DFT results

Measurements on unstrained LiNbO2 (P63/mmc) find a volume of 9.66 Å³/atom (diffraction). We ran r2SCAN on LiNbO2 (P63/mmc) (-2% biaxial strain in the (10-10) plane) and found that its volume is 9.2 Å³/atom.
We ran HSE06 on La2P2PdPt (P-6m2, hexagonal) (biaxially strained by -2% in the (0001) plane) and found that its lowest optical phonon at the zone centre (negative if imaginary) is 56.99 cm⁻¹.
When Cl3H2 (Fdd2, orthorhombic) is calculated with r2SCAN+D3(BJ), the formation energy is 0.05 eV/atom.
We ran TASK on Be4Se5Zn (R3m, rhombohedral) and found that its calculated smallest direct gap is 4.560 eV.
When Ta2W3Mo2 (R-3m) is calculated with r2SCAN, the phonon-limited resistivity at 300 K is 5.5 μΩ cm.
We ran optPBE-vdW on NbCd3 (Pm-3m) and found that its lowest optical phonon at the zone centre (negative if imaginary) is 97.81 cm⁻¹.
When Sc3AlN4 (R-3m) (-1% biaxial strain in the (0001) plane) is calculated with HSE06, the calculated band gap is 1.25 eV.
When AlRu3 (Fm-3m, cubic) is calculated with TM, the calculated band gap is 0.00 eV.
We ran PET-MAD-S 1.6 (machine-learned potential) on Cd2O8Zr3 (C2/m, monoclinic) (-2.4% strain along [001], no Poisson relaxation) and found that its energy relative to the unstrained cell is 6.652 meV/atom and its uniaxial stress, positive in tension is -6.256 GPa.
When BGaP2 (R3m, rhombohedral) (-1.5% strain applied along the [1-100] axis) is calculated with r2SCAN+D3(BJ), the volume is 15.5 Å³/atom.
When BrCl2NbO (C2/m, monoclinic) (under an applied pressure of 4 GPa) is calculated with DD-r2SCANH, the calculated smallest direct gap is 3.611 eV.
We ran LDA on CoGeMg (P4/nmm, tetragonal) (biaxially strained by +1.5% in the (001) plane) and found that its volume is 15.0 Å³/atom.
We ran LDA on Mg2Se4TeZn3 (Imm2, orthorhombic) (remark: doubtful) and found that its hole mass (harmonic mean over directions) is 0.614 m_e.
We ran PET-OMat-S (machine-learned potential) on BeCdGe2As4 (I-4) and found that its formation energy is -0.09 eV/atom.
When Sr3As2 (tristrontium diarsenide) (P-3m1, trigonal) is calculated with AM05, the hole mass (harmonic mean over directions) is 0.264 m_e.
When CsRb3H4Po4 (Imm2) is calculated with PET-MAD-S 1.6 (machine-learned potential) (remark: without LO-TO splitting), the highest zone-center phonon frequency is 4313 cm-1.
When AgCuF6 (P312) is calculated with HSE06 (remark: doubtful: two programs disagree under PBEsol), the mean distance to the nearest neighbour is 1.907 Å, the shortest distance from F to its first shell of neighbours is 1.885 Å and the longest distance from F to its first shell of neighbours is 2.059 Å.
When AlGa2InSb4 (R3m, rhombohedral) is calculated with MS2, the calculated band gap is 0.00 eV.
We ran PBEsol on rhombohedral barium bismuth oxide (R-3, rhombohedral) (biaxially strained by +1.5% in the (11-20) plane) and found that its mean in-plane stress, positive in tension is 1.838 GPa.
When AsCuMn (P4/nmm, tetragonal) (-3% equibiaxial strain in (001), other strain components zero) is calculated with r2SCAN (remark: not the ground state; doubtful: it relaxed to a cell whose proportions differ from the given one's by over 8%; without LO-TO splitting), the highest zone-center phonon frequency is 233 cm-1.
When Mg2Zn3Te5 (I4/mmm) is calculated with r2SCAN+D3(BJ)-ATM, the formation energy is -0.51 eV/atom.
When MgO4V2 (Fd-3m) is measured, the ordered moment is 0.47 μB (for V, the component along c, at a low temperature, by neutron diffraction, on a single crystal). We ran PBEsol on cubic spinel MgO4V2 (biaxially strained by +3% in the (001) plane) (remark: not the ground state) and found that its density of states within about 0.4 eV of the Fermi level is 0.591 states/eV per atom, its spin polarisation near the Fermi level is 80.41 %, its largest spin moment on one atom is 1.546 μB, its energy relative to the unstrained cell is 5.554 meV/atom and its mean in-plane stress, positive in tension is 2.264 GPa.
We ran PBEsol on C5Ta6 (C2/m, monoclinic) and found that its bulk modulus is 289 GPa.
When AgNbNi4 (F-43m, cubic) is calculated with r2SCAN, the density of states within about 0.2 eV of the Fermi level is 0.643 states/eV per atom, the shear modulus (Hill average) is 99.39 GPa, the Young's modulus (Hill average) is 258.4 GPa, the elastic constant C11 is 325.1 GPa, the elastic constant C12 is 160.1 GPa and the elastic constant C44 is 112.6 GPa.
When AlCdO4V (Imma, orthorhombic) is calculated with PBEsol, the density of states within about 0.4 eV of the Fermi level is 0.397 states/eV per atom, the spin polarisation near the Fermi level is 99.46 %, the shear modulus (Hill average) is 55.04 GPa, the Young's modulus (Hill average) is 149.9 GPa, the highest zone-centre vibration of the computed cell is 697.3 cm⁻¹ and the largest spin moment on one atom is 1.597 μB.
We ran r2SCAN+D3(BJ) on Ga2S4Te (C2/m, monoclinic) and found that its volume is 23.5 Å³/atom.
We ran r2SCAN on Ca5MgSSe5 (Cm) and found that its hole mass (harmonic mean over directions) is 0.447 m_e, its highest zone-centre vibration of the computed cell is 270.2 cm⁻¹ and its energy of mixing from Mg6SSe5 and Ca6SSe5 in the C2/m structure is 20.29 meV/atom.
We ran r2SCAN+D3(BJ)-ATM on SrSnO3 (strontium tin oxide) (Imma, orthorhombic) ([001]–[100] shear strain: +6.75%) and found that its lowest optical phonon at the zone centre (negative if imaginary) is 25.04 cm⁻¹, its mean electronic relative permittivity is 3.969 and its long-wavelength refractive index (mean over directions) is 1.992.
When Co3Ni2Pt (P4/mmm, tetragonal) is calculated with WC, the density of states within about 0.2 eV of the Fermi level is 1.236 states/eV per atom, the spin polarisation near the Fermi level is -73.39 % and the largest spin moment on one atom is 1.742 μB.
We ran PET-OMat-S (machine-learned potential) on BaLiSb2Tl (I-4m2, tetragonal) and found that its bulk modulus is 29 GPa.
We ran r2SCAN+rVV10 on PtSe6Sn2 (P-31m, trigonal) (biaxially strained by -0.75% in the (0001) plane) and found that its lowest optical phonon at the zone centre (negative if imaginary) is 55.15 cm⁻¹.
We ran EV93 on ScBr3 (scandium(III) bromide) (Pm-3m, cubic) and found that its mean electronic relative permittivity is 4.090, its long-wavelength refractive index (mean over directions) is 2.022 and its birefringence (extraordinary less ordinary index) is 0.000.